First-principles data

| Formula | Symmetry | Case | Method | Remark | Result | experiment |
|---|---|---|---|---|---|---|
| tetragonal Ba2GaTaO6 | No. 123 | point defect H(i)^{0}, 30-atom cell, from the pure elements | MACE-MPA-0+D3(BJ) (machine-learned potential) | - | E_f 0.16 eV | - |
| monoclinic TiW4 | No. 12 | - | r2SCAN meta-GGA | doubtful: it includes the strain energy of another functional's geometry | enthalpy of formation -0.05 eV/atom | - |
| rhombohedral LuAlO3 (11-20) | No. 161 | 10.5 Å film | DFT (PBE) | - | electron affinity χ 2.58 eV | - |
| monoclinic Ti2NbTa2C5 | No. 8 | point defect v(Ti)^{0} (site 2 of 2), 30-atom cell, from the pure elements | DFT (PBE) | - | E_f 5.90 eV | - |
| rhombohedral Zr2CN | No. 166 | - | PET-OMAD-S (machine-learned potential) | - | enthalpy of formation -1.50 eV/atom | - |
| trigonal ordered In0.5Al0.5As0.5Sb0.5 | No. 156 | point defect v(In)^{0} (next to 4 As), 36-atom cell, from the pure elements | r2SCAN meta-GGA | - | E_f 3.35 eV | - |
| monoclinic Hg3S2Te | No. 5 | point defect Br(S), 1 in 8 | r2SCAN+D4 | doubtful: it includes the strain energy of another functional's geometry | substitutional energy 0.37 eV | - |
| wurtzite-derived Zn3WN4 | - | - | GLLB-SC | - | calculated VBM–CBM gap 4.05 eV | band gap 4.0 eV (powder, diffuse reflectance) |
| zinc-blende InP | F-43m | (110) surface, 4.2 Å film | DFT (PBEsol) | - | VBM depth below vacuum 5.38 eV | ionisation energy 5.69 eV ((110) face, photoelectric threshold) |
| tetragonal ordered Cd0.25Mg0.25Zn0.5Se | No. 111 | - | WC | - | harmonic mean of the directional hole effective masses 0.278 m_0; G_Hill 19.69 GPa; Young's modulus (Voigt–Reuss–Hill average) 52.77 GPa; highest zone-center phonon frequency of the computed cell 312.6 cm^-1; Poisson's ratio from the Hill-averaged bulk and shear moduli 0.340; vL (polycrystal) 4.121 km/s | - |
| BiPd | P63/mmc | - | DFT (PBE) | - | cell length a 4.326 Å; c 5.741 Å; density 11.26 g/cc; ⟨dNN⟩ 2.875 Å; shortest interatomic distance d_min 2.870 Å | a = 4.23, c = 5.69 Å (sobolevskite), density 11.88 g/cm³ (sobolevskite, X-ray density) |
| rhombohedral ordered Sc0.5Al0.5N | No. 160 | point defect Si(N) (next to 3 Al and 1 Sc), 1 in 14 | DFT-LDA | - | calculated maximum gap around the Fermi energy 1.159 eV; calculated energy gap between occupied and unoccupied states 0.338 eV | - |
| hexagonal LaLuRh6B4 | No. 191 | - | DFT (PBE) | - | elastic constant C33 311.3 GPa; elastic constant C44 93.03 GPa; highest zone-center phonon frequency of the computed cell 641.6 cm^-1; formation energy referenced to the P6/mmm phases of LaRh3B2 and LuRh3B2 7.915 meV per atom; Poisson's ratio from the Hill-averaged bulk and shear moduli 0.281; vL (polycrystal) 5.883 km/s | - |
| hexagonal ScGa3C3 | No. 194 | point defect H(i)^{0}, 56-atom cell, from the pure elements | DFT (PBE) | doubtful | E_f 0.72 eV | - |
| monoclinic YSc2AlN4 (010) | No. 12 | 8.0 Å film | DFT (PBEsol) | - | VBM depth below vacuum 3.43 eV | - |
| orthorhombic ordered AlP0.5As0.5 (100) | No. 31 | 3.9 Å film | rSCAN | doubtful: it includes the strain energy of another functional's geometry | specific surface energy 0.74 J m-2 | - |
| orthorhombic ZrNbW2N4 | No. 25 | point defect H(i)^{0}, 32-atom cell, from the pure elements | DFT (PBEsol) | - | E_f 1.43 eV | - |
| monoclinic TaW2ZrSe6S2 | No. 6 | - | r2SCAN+D3(BJ) | - | atomic volume 21.3 Å³ per atom | - |
| Al4N3F3 | C2 | (100) surface, 16.2 Å film | PBE0@PBE | - | calculated minimum direct band gap 3.778 eV | - |
| wulfenite (PbMoO4) | - | - | r2SCAN meta-GGA | - | enthalpy of formation -1.98 eV/atom | formation enthalpy -1051.9 kJ/mol, or -1.817 eV/atom (wulfenite, 298.15 K) |
| NaLiAsPN4 | I-4 | neutral Li vacancy, 32-atom cell, from the pure elements | DFT (PBE) | doubtful: it includes the strain energy of another functional's geometry | E_f 4.17 eV | - |
| rhombohedral CoCuSi4 (11-20) | No. 166 | 3.9 Å film | DFT (PBE) | - | E_vac − EF 4.52 eV | - |
| trigonal TiSn2S6 | No. 164 | point defect Ta(Ti), 1 in 4 | vdW-DF2 | doubtful | total magnetic moment per cell 0.333 μ_B; largest on-site spin moment 0.087 μ_B | - |
| rhombohedral InSbSTe2 | No. 160 | point defect As(Te) (6-fold site), 1 in 14 | MACE-MPA-0 (machine-learned potential) | doubtful: it includes the strain energy of another functional's geometry | substitutional energy 0.99 eV | - |